Simulation summary

With DFT-LDA, we obtain for a 2D sheet of GST124 a theoretical min. direct gap of 0.805 eV.
With HSEsol, we obtain for monoclinic YSc6InN8 (yttrium scandium indium nitride) (space group C2/m) (+2.4% uniaxial strain along [001]) a theoretical min. direct gap of 1.345 eV.
In experiments on unstrained CdZnSe2 (alloy, F-43m), the band gap is 2.1 eV (experimental value quoted from Adachi's 2009 compilation). Calculations on trigonal CdZnSe2 (cadmium zinc selenide) (space group P3m1) (on the lattice of MgZnSe2) with DFT (PBEsol) yield a theoretical min. direct gap of 0.764 eV.
With HSE06@PBE, we obtain for trigonal LaAgZnAs2 (lanthanum silver zinc arsenide) (space group P3m1) (+5.4% shear strain between [1-100] and [0001]) a theoretical min. direct gap of 0.881 eV.
Calculations on tetragonal sodium tetrafluoroaurate (space group I4/mcm) with PBE0@PBE yield a theoretical min. direct gap of 4.887 eV.
Calculations on monoclinic SnSi5C6 (space group Cm) (-3% biaxial strain in the (001) plane, other dimensions held) with revPBE yield a theoretical min. direct gap of 1.536 eV.
With r2SCAN meta-GGA, we obtain for trigonal GaAl2As3 (gallium aluminum arsenide) (space group P3m1) (+2% biaxial strain in the (11-20) plane, other dimensions held) a theoretical min. direct gap of 1.236 eV.
Calculations on 3R-MoSSe with PBE0 yield a theoretical min. direct gap of 2.966 eV.